Calculated properties

With LDA, we obtain for NbTiN2 (P4/mmm) (+2.4% biaxial strain in the (110) plane) a calculated VBM–CBM gap of 0.00 eV.

With PBEsol, we obtain for AgLiH2 (Pmn21) an E_f of -0.16 eV per atom.

With MACE-MPA-0 (machine-learned potential), we obtain for L12 Ag3Mg (+1.5% biaxial strain in the (001) plane, other dimensions held) (remark: without LO-TO splitting) a highest-frequency Γ mode without LO–TO splitting of 186 1/cm.

With PBEsol, we obtain for TiWO5 (Pmn21) (+0.5% biaxial strain in the (001) plane) a maximum distance from O to its first-shell neighbors of 1.999 Å and an ε⊥ (normal to the (001) plane) of -0.394 %.

With rev-vdW-DF2, we obtain for HfSSe (P3m1) a volume per atom of 23.4 Å3/atom.

Calculations on cubic perovskite SnMgO3 with PET-MAD-S 1.6 (machine-learned potential) yield a bulk modulus B of 178 GPa.

Calculations on a two-dimensional crystal of GeSb2Te4 with HSE06 (remark: doubtful) yield a CBM depth below vacuum of 4.73 eV.

Calculations on Mg3Zn3As4 (P-42m) with PET-OMat-S (machine-learned potential) (remark: without LO-TO splitting) yield a highest-frequency Γ mode without LO–TO splitting of 317 1/cm.

Calculations on Sc2Ge2Se5 (P-3m1) with rVV10 yield a calculated VBM–CBM gap of 0.84 eV.

With r2SCAN+D3(BJ), we obtain for SnMgSeTe (P-6m2) a volumetric mass density of 4.100 g/cm³, an average nearest-neighbor distance of 2.724 Å, a lattice parameter along the a axis of 4.465 Å, a unit-cell parameter c of 16.40 Å and an average of the 3 shortest interatomic distances from the Mg site of 2.691 Å.

Calculations on ordered AlTe0.5Se0.5 (P3m1) with rev-vdW-DF2 yield a C13 of 9.85 GPa, a C33 of 31.16 GPa, a C44 of 8.66 GPa and a νH of 0.247.

Calculations on LaCuNCl (R3m) with PBEsol yield a volume per atom of 22.5 Å3/atom.

With SevenNet-l3i5 (machine-learned potential), we obtain for PtCoGeSi (Pmc21) (-3% uniaxial strain along [100]) an E_strain of 2.234 meV atom⁻¹ and a uniaxial tensile stress (negative in compression) of -1.593 GPa.

With PBE+D4, we obtain for BiSr2 (I4/mmm) a calculated VBM–CBM gap of 0.00 eV.

As measured, Si3N4 (P63/m) has a volume of 10.40 Å³/atom (295 K, diffraction). With RPBE, we obtain for gamma-Si3N4 (Fd-3m) a volume per atom of 8.6 Å3/atom.

Calculations on In6AsSb5 (P-4m2) with PET-OMat-S (machine-learned potential) (remark: without LO-TO splitting) yield a highest-frequency Γ mode without LO–TO splitting of 186 1/cm.

Calculations on SnNiAg2 (P4/nmm) with PBEsol yield a lattice parameter along the a axis of 4.190 Å, a unit-cell parameter c of 7.347 Å, a volumetric mass density of 10.12 g/cm³, an average nearest-neighbor distance of 2.692 Å, a shortest center-to-vertex distance in the Ag coordination polyhedron of 2.696 Å and a maximum distance from Ag to its first-shell neighbors of 3.230 Å.

When unstrained InSb (ZnS type, F-43m) is measured, the band gap is 0.17 eV (298 K). Calculations on InSb (-1% uniaxial strain along [111]) with HSE06 (remark: doubtful: the gap is so narrow that the bands may be crossed or inverted) yield a calculated VBM–CBM gap of 0.06 eV.

Calculations on RuHf2SiO8 (P-4m2) (at 1.5 GPa) with PBEsol yield a mean density of states in a window of roughly ±0.4 eV centred on EF of 0.137 states/eV per atom.

With PBE, we obtain for fergusonite YNbO4 (C2/c) (remark: doubtful: it includes the strain energy of another functional's geometry) an E_f of -3.16 eV per atom.

Calculations on TiHfSrBaO6 (F-43m) (-1.5% biaxial strain in the (001) plane) with GW (G₀W₀@PBE) yield a calculated direct gap Eg,dir of 4.055 eV.

With PBEsol, we obtain for Ga6N5P (P3m1) a mean density of states in a window of roughly ±0.4 eV centred on EF of 0.048 states/eV per atom, a polycrystalline shear modulus in the Voigt-Reuss-Hill approximation of 79.88 GPa, an aggregate Young's modulus Y (VRH) of 204.8 GPa, a C11 of 265.9 GPa, a C12 of 109.7 GPa and a C13 of 87.21 GPa.

With PBEsol+U, we obtain for LaAgTi2O6 (P4/mmm) (+3.6% biaxial strain in the (001) plane, other dimensions held) an E_strain of 38.65 meV atom⁻¹ and a mean in-plane stress σ∥ (positive = tensile) of 13.22 GPa.

Calculations on NiRuGe4 (R-3m) (+1% biaxial strain in the (11-20) plane) with r2SCAN yield a mean density of states in a window of roughly ±0.2 eV centred on EF of 0.436 states/eV per atom.

Calculations on HfZn2SiO6 (P21/c) with SevenNet-0 (machine-learned potential) yield a lowest optical-branch frequency at the BZ center (negative for an imaginary mode) of 50.80 1/cm.

With r2SCAN+D3(BJ), we obtain for LiMgO2 (P4/mmm) (at 10 GPa) a volume per atom of 9.2 Å3/atom.

With LDA, we obtain for SnCdCu2O4 (P-3m1) (-0.75% biaxial strain in the (0001) plane) (remark: doubtful: the average over energy may be far from the value at the Fermi level itself, and can even change the other way) a mean density of states in a window of roughly ±0.2 eV centred on EF of 0.476 states/eV per atom.

Calculations on Ba3SnHf2O9 (P4/mmm) with r2SCAN yield a volume per atom of 14.4 Å3/atom.

Calculations on Li3Au (Fm-3m) with PBE yield a mean density of states in a window of roughly ±0.2 eV centred on EF of 0.337 states/eV per atom and a mean Fermi velocity ⟨vF⟩ of 7.122 10⁵ m/s.

Calculations on Sr2TiHfO6 (P4/mmm) (at 3 GPa) with PET-OMat-S (machine-learned potential) yield a volume per atom of 13.0 Å3/atom.

With PBEsol, we obtain for FePt2Ni9 (P4/mmm) a mean density of states in a window of roughly ±0.4 eV centred on EF of 1.262 states/eV per atom, a spin polarization ratio near the Fermi energy of -50.26 % and a maximum local spin moment of 2.823 μ_B.

Calculations on NbTaSc2O8 (P2) with SevenNet-0 (machine-learned potential) yield an E_f of -3.15 eV per atom.